## Bi2O2Se (I4/mmm, tetragonal)
hybrid DFT (HSE06) results
calculated minimum direct band gap: 2.13 eV

## In4GaAs5 (I-4)
hybrid DFT (HSE06) results
calculated minimum direct band gap: 0.58 eV
calculated electronic band gap E_g with SOC included: 0.46 eV
experimental value: Ga0.2In0.8As (alloy, F-43m): band gap = 0.51 eV (film, 300 K, direct, epitaxial single crystal on (100) GaAs, n = 1e17 to 1e18 cm-3, electroreflectance); In0.8Ga0.2As (alloy, zinc blende, F-43m): band gap = 0.52 eV (film, 300 K, photoluminescence)

## Nd2La6O10NF (P2/m, monoclinic)
hybrid DFT (HSE06) results
remark: 4f levels left out
calculated minimum direct band gap: 3.69 eV
calculated electronic band gap E_g with SOC included: 3.44 eV

## GeTeSe (I212121, orthorhombic)
hybrid DFT (HSE06) results
calculated minimum direct band gap: 1.48 eV
calculated electronic band gap E_g with SOC included: 1.18 eV

## Tl4Na2RbI7 (I4/mmm, tetragonal)
hybrid DFT (HSE06) results
calculated minimum direct band gap: 3.14 eV
calculated electronic band gap E_g with SOC included: 2.67 eV
mass per unit volume: 5.03 g cm⁻³
energy above the lowest-energy combination of other phases: 17 meV/atom

## RhLu7Ge4O20 (P1, triclinic)
hybrid DFT (HSE06) results
calculated minimum direct band gap: 3.68 eV
calculated electronic band gap E_g with SOC included: 3.65 eV

## SrMg2As2 (Pnma)
hybrid DFT (HSE06) results
calculated minimum direct band gap: 2.11 eV

## CH3NH3InGe2Cl6 (P1, triclinic)
hybrid DFT (HSE06) results
calculated minimum direct band gap: 3.25 eV

## NbTaS6 (P-1, triclinic)
hybrid DFT (HSE06) results
calculated minimum direct band gap: 1.33 eV
calculated electronic band gap E_g with SOC included: 1.02 eV

## BaSi6ON8 (Imm2, orthorhombic)
hybrid DFT (HSE06) results
calculated minimum direct band gap: 5.72 eV
calculated electronic band gap E_g with SOC included: 5.62 eV

## Dy2O4 (C2/m, monoclinic)
hybrid DFT (HSE06) results
remark: 4f levels left out
calculated minimum direct band gap: 5.92 eV
calculated electronic band gap E_g with SOC included: 5.65 eV

## Ga2Sr2Ge2O (P63/mmc, hexagonal)
hybrid DFT (HSE06) results
calculated minimum direct band gap: 0.86 eV
calculated electronic band gap E_g with SOC included: 0.57 eV

## Mg4Te2SeS (I-42m, tetragonal)
hybrid DFT (HSE06) results
calculated minimum direct band gap: 2.73 eV
calculated electronic band gap E_g with SOC included: 2.48 eV

## LiVSi2N4 (P63/mmc)
hybrid DFT (HSE06) results
calculated minimum direct band gap: 1.59 eV

## Sr6Mg2Sb2Te5 (R-3m)
hybrid DFT (HSE06) results
calculated minimum direct band gap: 2.48 eV
calculated electronic band gap E_g with SOC included: 1.56 eV

## Cd4MgSe5 (I-4, tetragonal)
HSEsol results
calculated minimum direct band gap: 1.83 eV
calculated electronic band gap E_g with SOC included: 1.69 eV
mass per unit volume: 5.25 g cm⁻³
energy above the lowest-energy combination of other phases: 7 meV/atom

## TiRa4O6 (C2/m, monoclinic)
hybrid DFT (HSE06) results
calculated minimum direct band gap: 3.50 eV

## Na2Sn3B3N3Se4 (P321)
hybrid DFT (HSE06) results
calculated minimum direct band gap: 0.67 eV

## HgK2Te (Fm-3m, cubic)
hybrid DFT (HSE06) results
calculated minimum direct band gap: 2.38 eV

## AlCu3Rb2S4 (Ibam, orthorhombic)
hybrid DFT (HSE06) results
calculated minimum direct band gap: 3.07 eV
calculated electronic band gap E_g with SOC included: 3.00 eV

## AlNdCaO4 (Pnma, orthorhombic)
hybrid DFT (HSE06) results
remark: 4f levels left out
calculated minimum direct band gap: 5.52 eV
calculated electronic band gap E_g with SOC included: 5.36 eV

## Se33S4 (C2, monoclinic)
hybrid DFT (HSE06) results
calculated minimum direct band gap: 1.68 eV
calculated electronic band gap E_g with SOC included: 1.65 eV

## InRe3N6 (P6322)
hybrid DFT (HSE06) results
calculated minimum direct band gap: 1.08 eV
calculated electronic band gap E_g with SOC included: 1.06 eV

## rutile SnO2
hybrid DFT (HSE06) results
calculated minimum direct band gap: 2.93 eV
calculated electronic band gap E_g with SOC included: 2.93 eV
mass per unit volume: 6.94 g cm⁻³
energy above the lowest-energy combination of other phases: -458 meV/atom
experimental value: band gap = 3.6 eV (300 K, optical), band gap = 3.6 eV (bulk), density = 6.99 g/cm³ (cassiterite, gem-quality mineral)

## Al2Si2O7 (C2/c, monoclinic)
hybrid DFT (HSE06) results
calculated minimum direct band gap: 7.19 eV

## In4BaO7 (Cmcm, orthorhombic)
HSEsol results
calculated minimum direct band gap: 2.46 eV
calculated electronic band gap E_g with SOC included: 2.45 eV
mass per unit volume: 7.19 g cm⁻³
energy above the lowest-energy combination of other phases: 96 meV/atom

## Mg7Ru2O9 (P-31m)
hybrid DFT (HSE06) results
calculated minimum direct band gap: 3.11 eV
calculated electronic band gap E_g with SOC included: 2.89 eV

## VMg3S4 (R-3m, rhombohedral)
hybrid DFT (HSE06) results
calculated minimum direct band gap: 2.78 eV

## In2AgRbO4 (P63/mmc, hexagonal)
hybrid DFT (HSE06) results
calculated minimum direct band gap: 3.11 eV
calculated electronic band gap E_g with SOC included: 2.17 eV

## MgSi2O5 (Pbcn, orthorhombic)
PBE0 results
calculated minimum direct band gap: 7.23 eV
mass per unit volume: 3.00 g cm⁻³
energy above the lowest-energy combination of other phases: 127 meV/atom

## Zn4CdS5 (I-4, tetragonal)
hybrid DFT (HSE06) results
calculated minimum direct band gap: 3.09 eV
experimental value: Zn4CdS5 (alloy, F-43m): band gap = 3.25 eV (film, 190 nm, optical absorption)

## HgCdTe2 (P42/m)
hybrid DFT (HSE06) results
calculated minimum direct band gap: 1.98 eV